Calculated properties

With rVV10, we obtain for orthorhombic germanium monotelluride (GeTe) [Pmn2_1] a mean atomic volume of 29.3 Å³/atom. Experiment gives GeTe (Fm-3m) a volume of 26.81 Å³/atom (diffraction).

Calculations on trigonal CoPdNi2In [P3m1] with r²SCAN yield a mean atomic volume of 14.6 Å³/atom.

Calculations on rhombohedral BaPdZnAl [R3m] with HSE06 yield a lowest optical phonon frequency at Γ (imaginary shown as negative) of 51.20 cm-1.

Calculations on tetragonal Ca4AsSeSCl [I-4m2] (-1% uniaxial strain along [100]) with r²SCAN (remark: without LO-TO splitting) yield a top zone-centre optical mode of 231 cm-1.

Calculations on cubic Au3In [Pm-3m] with r²SCAN yield a lowest optical phonon frequency at Γ (imaginary shown as negative) of 43.99 cm-1, an electron-phonon coupling strength λ of 0.923 and an electronic mean free path at room temperature of 5.122 nm.

Calculations on rhombohedral Ir4SeS3F4 [R3m] with r²SCAN+D3(BJ) yield a mean atomic volume of 16.2 Å³/atom.

Calculations on monoclinic Ba2BiNbO6 [C2/m] with LDA yield a theoretical band gap of 2.05 eV. Experiment gives Ba2BiNbO6 (double perovskite, R-3) a band gap of 2.8 eV (film, 300 K, UV-vis-NIR absorption).

Calculations on tetragonal ordered BeZn0.5Hg0.5S2 [P-42m] (+1% biaxial strain in the (001) plane) with PET-OMAD-S (machine-learned potential) yield a mean atomic volume of 18.0 Å³/atom.

Calculations on In2Al3As5 [I-4m2] (at 4 GPa) with GGA-PBEsol yield a theoretical direct band gap of 1.150 eV.

Calculations on tetragonal SrAuSi3 [I4mm] with GGA-PBEsol yield a theoretical band gap of 0.00 eV. In experiments on SrAuSi3 (I4mm), the band gap is 0 eV (BaNiSn3 type, a metal, no gap).

With N12-SX, we obtain for tetragonal Ca2IrH5 [I4mm] a lowest optical phonon frequency at Γ (imaginary shown as negative) of 159.9 cm-1.

With HSE06, we obtain for tetragonal HfNb2WO10 [P4mm] an enthalpy of formation of -2.67 eV/atom.